Calculated properties

crystal & space group & system & theory & result & experiment \\
\hline
wurtzite silicon carbide & - & -0.5% uniaxial strain parallel to [0001] & PET-OMAD-S (machine-learned potential) & strain energy per atom 0.442 meV per atom; uniaxial stress σ (positive in tension) -2.759 GPa & - \\
TaSi5C4Ge2 & P3m1 & - & GFN1-xTB (tight binding) & V/N 15 Å³ per atom & - \\
ZrNb7N8 & C2/m & +2% biaxial strain in the (010) plane, other dimensions held & DFT (r2SCAN) & mean density of states in a window of roughly ±0.4 eV centred on EF 0.373 states/eV per atom & - \\
Mn3O4 & Fdd2 & - & LAK & highest spin moment of any atom 4.346 μB & Mn3O4 (hausmannite, I41/amd): ordered moment = 3.78 μB (for Mn, 29 K, tetrahedral A site) \\
Si₃Sb₄ & P6₃/m & - & DFT (PBE) & formation enthalpy 0.4 eV/atom & - \\
ordered VOCl₀.₅Br₀.₅ & - & sheet, +0.8% in-plane biaxial strain & DFT (PBE) & density of states at the Fermi energy 0.857 states/eV per atom; near-EF spin polarization 100 %; highest spin moment of any atom 1.860 μB; strain energy per atom 0.834 meV per atom; mean in-plane stress (σxx + σyy)/2 (negative in compression) 0.756 N/m & - \\
HfGeSi4N8 & Pm & - & DFT (r2SCAN) & calculated bandgap 3.3 eV & - \\
TlGaPAs & Pmm2 & +2% uniaxial strain parallel to [001] & DFT (PBEsol) & maximum first-shell bond length around gallium 2.472 angstrom; average lateral strain -0.660 % & - \\
Sc₂HfO₅ & Cmc2₁ & -2.4% uniaxial strain parallel to [100] & WC & strain energy per atom 4.816 meV per atom; uniaxial stress σ (positive in tension) -4.821 GPa & - \\
NaAlTe2 & I4/mcm & +4.5% uniaxial strain along [100] & HSEsol & calculated bandgap 2.0 eV & - \\
ordered AlP₀.₇₅As₀.₂₅ & Amm2 & - & GFN1-xTB (tight binding) & V/N 21 Å³ per atom & - \\
Ba₂TiSnO₆ & Amm2 & +2% uniaxial strain parallel to [001] & PBE0 & calculated bandgap 4.4 eV & - \\
ordered Mg₀.₂₅Zn₀.₇₅O & Pm & shear strain of +1.5% between the [001] and [100] directions & DFT (PBEsol) & calculated bandgap 1.2 eV & Mg0.25Zn0.75O (alloy, P63mc): band gap = 3.83 eV (film, optical absorption) \\
ordered In₀.₂₅Al₀.₇₅Sb₀.₂₅As₀.₇₅ & R3m & - & DFT (PBE) & formation enthalpy -0.3 eV/atom & - \\
PtZnSeTe & P4/mmm & +2.4% uniaxial strain parallel to [110] & DFT (r2SCAN) & mean density of states in a window of roughly ±0.2 eV centred on EF 0.289 states/eV per atom; mean Fermi velocity ⟨vF⟩ 10.90 10⁵ m/s; strain energy per atom 5.996 meV per atom; uniaxial stress σ (positive in tension) 3.818 GPa & - \\
Cu2InGaTe4 & I-4 & - & PBE0 & calculated Eg (direct) 1.769 eV & Cu2InGaTe4 (alloy, I-42d): band gap = 1.27 eV (film, optical absorption) \\